Calculated properties

According to DFT (PBEsol), the (100) AlGa surface in Cmmm (slab thickness = 10.1 Å) has a γ_surf of 0.82 J/m².

At the WC level, Ga6InAlN8 in P1 (remark: doubtful: it includes the strain energy of another functional's geometry) shows a ΔEf of -0.54 eV/atom.

According to PET-OMAD-S (machine-learned potential), Hf substituting for La in LaB6 in Pm-3m (1 in 4) has a substitution energy of 2.11 eV.

At the PET-OMat-S (machine-learned potential) level, Sn4Cd2S3Se3 in P2/m shows a ΔEf of -0.43 eV/atom.

At the DFT-LDA level, substitutional Ge on the Ga site (Ge_Ga) in ZnGaInO4 in R3m (substitution level 1/4) shows a substitution energy of 1.68 eV.

At the DFT-LDA level, the neutral Zn self-interstitial (Zn_i) in ZnTe in F-43m (32-atom supercell) shows a calculated maximum bandgap in the neighbourhood of the Fermi energy of 0.350 eV and a calculated energy gap between occupied and unoccupied states of 0.326 eV. As measured, undoped ZnTe (sphalerite, F-43m) has a band gap of 2.2 eV.

According to DFT-LDA, Zn3MgSSe3 in Pm has an a of 7.915 angstrom, a b of 3.947 angstrom and a c-axis lattice parameter of 11.15 angstrom.

At the optB86b-vdW level, 2H-WTe2 in P63/mmc shows a ΔEf of -0.05 eV/atom. Experimentally, WTe2 (Pmn21) has a formation enthalpy of -38 kJ/mol (single crystal, 298.15 K, fluorine combustion calorimetry).

At the WC level, body-centered cubic Ta shows a DOS near EF (about ±0.4 eV) of 1.313 states/eV per atom, a Drude plasma energy ħω_p averaged over directions of 8.778 eV and a direction-averaged resistivity scaling figure of merit (ρ0λ) of 4.252 10⁻¹⁶ Ω m². In experiments on Ta (Im-3m), the plasma energy is 7.2 eV (295 K, Drude fit).

At the hybrid DFT (HSE06) level, Al5P4As in R3m shows a calculated maximum bandgap in the neighbourhood of the Fermi energy of 2.015 eV and a calculated energy gap between occupied and unoccupied states of 2.015 eV.

At the PBE+D3 level, the neutral Zn vacancy (V_Zn) (next to 3 Se and 1 Te) in HgZn2SeTe2 in P3m1 (pure-element reservoirs, 24-atom supercell) (remark: doubtful: it includes the strain energy of another functional's geometry) shows a defect formation enthalpy ΔHf of 1.76 eV.

According to DFT (r2SCAN), the (0001) Mo2WNb2 surface in R-3m (slab thickness = 13.8 Å) (remark: doubtful: it includes the strain energy of another functional's geometry) has a γ_surf of 3.44 J/m².

At the DFT (PBEsol) level, the (010) surface of AlTaO4 in Pbcn (16.9 Å film) shows an ionization energy of 7.11 eV.

At the DFT (r2SCAN) level, a slab model of the (001) surface of NbTa2Ge4Si2 (~13 Å thick, indexed on the ordered crystal's axes, outermost Ge replaced by V) shows a net spin moment of 0.48 Bohr magnetons per atom.

According to DFT-LDA, the neutral N self-interstitial (N_i) in ScN in Fm-3m (32-atom supercell) (remark: doubtful) has a DOS near EF (about ±0.4 eV) of 0.143 states/eV per atom.

At the DFT-LDA level, substitutional Zn on the In site (Zn_In) (site 1 of 2) in InGaAs2 in P3m1 (substitution level 1/8) shows a substitution energy of 0.16 eV.